* NbP (I41md): GGA-PBEsol V/N 15.6 A^3/atom
* fcc Ru: GGA-PBEsol V/N 13.4 A^3/atom [measured: Ru (P63/mmc): volume = 13.55 Å³/atom (diffraction)]
* Mo3Se2S4 (P1): PBE+D3(BJ) V/N 18.1 A^3/atom
* GaIn2B5N8 (Pm): r²SCAN V/N 9.3 A^3/atom
* WMo5 (C2/m): r²SCAN V/N 15.7 A^3/atom
* wurtzite CdS: LDA V/N 24.1 A^3/atom [measured: volume = 25.12 Å³/atom (diffraction)]
* Re2WMoO12 (P4mm): GGA-PBE V/N 13.8 A^3/atom
* ordered GaSe0.5S0.5 (P-6m2): PBE+D3(BJ) V/N 23.1 A^3/atom
* monoclinic AlNbO4: GGA-PBE V/N 12.0 A^3/atom
* SiGe3 (P-4m2): GGA-PBE V/N 23.0 A^3/atom
* InAlO3 (Cm): MACE-MPA-0 (machine-learned potential) V/N 11.7 A^3/atom
* ScLaBiFeO6 (R3): MACE-MPA-0 (machine-learned potential) (remark: not the ground state) V/N 13.4 A^3/atom
* ordered Sn0.5Ge0.5O2 (P21/c): GGA-PBE V/N 10.2 A^3/atom
* HfZrO4 (I41/a): GGA-PBEsol V/N 10.9 A^3/atom
* GeSiO4 (Pc): rigid-ion Morse (force field) (remark: doubtful) V/N 18.2 A^3/atom
* 2H-SiC: non-SCC DFTB (tight binding) V/N 10.6 A^3/atom [measured: volume = 10.34 Å³/atom (diffraction)]
* ordered HgSe0.5S0.5 (P-4m2): PET-OMAD-S (machine-learned potential) V/N 27.0 A^3/atom
* Mo4MnPtNi2 (P4/mmm): PET-OMat-S (machine-learned potential) V/N 13.7 A^3/atom
* CoIr3 (Pm-3m): GGA-PBE V/N 13.6 A^3/atom
* ordered Al0.75In0.25As (P-43m): GFN1-xTB (tight binding) V/N 22.6 A^3/atom
* Al4AsPSb2 (Pm): MACE-MPA-0 (machine-learned potential) V/N 25.5 A^3/atom
* CuZnS2 (P3m1): PET-OMat-S (machine-learned potential) V/N 18.9 A^3/atom
* TiMo (Cmmm): PET-MAD-S 1.6 (machine-learned potential) V/N 16.0 A^3/atom
* BiSbSeTe2 (P21/m): MACE-MPA-0+D3(BJ) (machine-learned potential) V/N 31.1 A^3/atom